formula  symmetry  system  measured  functional  RPBE equilibrium volume [Å^3/atom]  energy of formation E_f at the RPBE level [eV per atom]
Te2I  P4/nmm  compare: structure  Te2I (Pnma): volume = 35.98 Å³/atom (diffraction)  RPBE  46.24  0.006
Sr2Al2O5  Ima2  compare: mixture  -  RPBE  13.16  -2.724
CaBeO2  P3_121  compare: mixture  -  RPBE  11.07  -2.637
Sr3PO4N  Fmm2  compare: mixture  -  RPBE  15.36  -2.242